Simulation summary

Ba2Zn7Al (P-4m2)
functional: vdW-DF3-opt2
theoretical VBM–CBM gap: 0.00 eV

MnLaSiN (P4/nmm), ferromagnetic
functional: r2SCAN meta-GGA
density of electronic states g(E) within roughly 0.4 eV on either side of the Fermi level: 0.548 states/eV per atom
spin polarization P close to the Fermi level: -32.34 %
largest local spin magnetic moment μ_spin: 2.463 μB

LaB6 (Pm-3m)
functional: DFT (PBEsol)
mean atomic volume: 10.1 Å3/atom
measured: volume = 10.26 Å³/atom (diffraction)

PbN3Br (P21/m)
functional: MS1
photon energy at which the absorption coefficient reaches 10 μm⁻¹: 3.306 eV
reflectance (589 nm): 19.71 %
refractive index at 589 nm: 2.597
imaginary part of the refractive index at 589 nm: 0.000
refractive index at 193 nm: 1.453
imaginary part of the refractive index at 193 nm: 1.587

ScOF (Pmmn)
functional: MVS
remark: doubtful
hole effective mass (harmonic mean over directions): 1.433 m0

NiCdRbCsF6 (F-43m), AFM stacking of FM (111) layers
functional: r2SCAN meta-GGA
magnetic moment: 0.00 μB per atom

Hf2Ca3S7 (I4/mmm)
functional: LAK
hole effective mass (harmonic mean over directions): 0.699 m0

CsYMnCl6 (P-31c)
functional: r2SCAN meta-GGA
mean atomic volume: 34.1 Å3/atom

TiLi2Ag2S4 (I-42m)
functional: DFT-LDA
mean atomic volume: 19.4 Å3/atom

Ta2Te3 (C2/m), ε = -1.5% along [010], all other strain components zero
functional: rev-vdW-DF2
density of electronic states g(E) within roughly 0.2 eV on either side of the Fermi level: 0.491 states/eV per atom
E_strain: 2.007 meV per atom
uniaxial stress (tension positive): -1.626 GPa

AlLaSe2 (Cm), under an applied pressure of 1.5 GPa
functional: GW (G0W0 from r2SCAN)
photon energy at which the absorption coefficient reaches 10 μm⁻¹: 2.250 eV
reflectance (589 nm): 34.33 %
refractive index at 589 nm: 3.804
imaginary part of the refractive index at 589 nm: 0.303
refractive index at 193 nm: 2.519
imaginary part of the refractive index at 193 nm: 2.067

HgPtF6 (R-3)
functional: WC
theoretical min. direct gap: 2.024 eV

NiTiSi4 (F222), fixed TiNiGe4 cell
functional: r2SCAN+rVV10
density of electronic states g(E) within roughly 0.2 eV on either side of the Fermi level: 0.514 states/eV per atom

C7BrF4N (Pna2_1)
functional: PET-OMAD-S+D3(BJ) (machine-learned potential)
mean atomic volume: 13.9 Å3/atom
measured: volume = 14.34 Å³/atom (180 K, diffraction)

Zn3HgMg3O7 (R3m)
functional: HSE06 hybrid DFT
theoretical min. direct gap: 1.197 eV

SnIn2Ti5 (I4/mmm)
functional: SevenNet-l3i5 (machine-learned potential)
Hill-averaged shear modulus GH: 24.62 GPa
aggregate Young's modulus Y (VRH): 68.43 GPa
elastic stiffness constant C11: 119.0 GPa
elastic stiffness constant C12: 93.28 GPa
elastic stiffness constant C13: 93.74 GPa
elastic stiffness constant C33: 132.6 GPa

WSeS (Imm2)
functional: rev-vdW-DF2
mean atomic volume: 19.3 Å3/atom

ordered Ga0.25Al0.75P0.5Sb0.5 (Amm2)
functional: r2SCAN meta-GGA
a: 4.107 Å
lattice constant b: 8.213 Å
lattice constant c: 11.66 Å
mass per unit volume: 3.850 g/cc
mean nearest-neighbour (NN) spacing: 2.474 Å

SrSbO3 (C2/m)
functional: SevenNet-l3i5 (machine-learned potential)
heat of formation: -2.03 eV per atom

Sn2La2O7 (Fd-3m), +2.25% shear deformation between [001] and [110]
functional: r2SCAN meta-GGA
theoretical VBM–CBM gap: 3.52 eV
measured: unstrained Sn2La2O7 (pyrochlore, Fd-3m): band gap = 4.3 eV

ZnNi2Sc (P4/mmm)
functional: r2SCAN meta-GGA
density of electronic states g(E) within roughly 0.2 eV on either side of the Fermi level: 0.430 states/eV per atom
mean magnitude of the group velocity on the Fermi surface: 4.638 10⁵ m/s
Hill-averaged shear modulus GH: 47.73 GPa
aggregate Young's modulus Y (VRH): 128.1 GPa
elastic stiffness constant C11: 162.6 GPa
elastic stiffness constant C12: 133.3 GPa

Ga2Ti2Fe (P4/mbm), under biaxial strain of -1.5% in the (001) plane
functional: DFT (PBEsol)
magnetic moment: 0.17 μB per atom

YSc3In2N6 (Amm2), -1.2% biaxial strain in the (001) plane
functional: vdW-DF-cx
remark: doubtful
hole effective mass (harmonic mean over directions): 0.436 m0

AlFe5Si4 (P4/mmm)
functional: HSE06 hybrid DFT
remark: doubtful: it includes the strain energy of another functional's geometry
heat of formation: 0.00 eV per atom

C6H4BrNO3 (P21/c), at 3 GPa
functional: optPBE-vdW
theoretical min. direct gap: 1.412 eV

Ne (Im-3m), under an applied pressure of 1.5 GPa
functional: TPSSh
theoretical VBM–CBM gap: 14.28 eV
measured: Ne (solid, Fm-3m) at ambient pressure: band gap = 21.58 eV

C6H6N2OS2 (P21), at 2 GPa
functional: vdW-DF2
mean atomic volume: 10.7 Å3/atom
measured: C6H6N2OS2 (P21) at ambient pressure: volume = 11.79 Å³/atom (203 K, diffraction)

NiRhVNb5 (Pmm2)
functional: HSE06 hybrid DFT
heat of formation: -0.19 eV per atom

KRb3Li4Te4 (I4mm), -1% biaxial strain in the (001) plane
functional: DFT (PBEsol)
mean atomic volume: 30.5 Å3/atom

AuPd3Fe2 (P4/mmm), AFM stacking of FM (100) layers
functional: DFT (PBEsol)
theoretical VBM–CBM gap: 0.00 eV

HfSSe (P63mc)
functional: SCAN
effective mass of electrons: 0.56 m0

Sn2VO6 (P4_2/mnm)
functional: r2SCAN meta-GGA
remark: not the ground state
mean atomic volume: 11.4 Å3/atom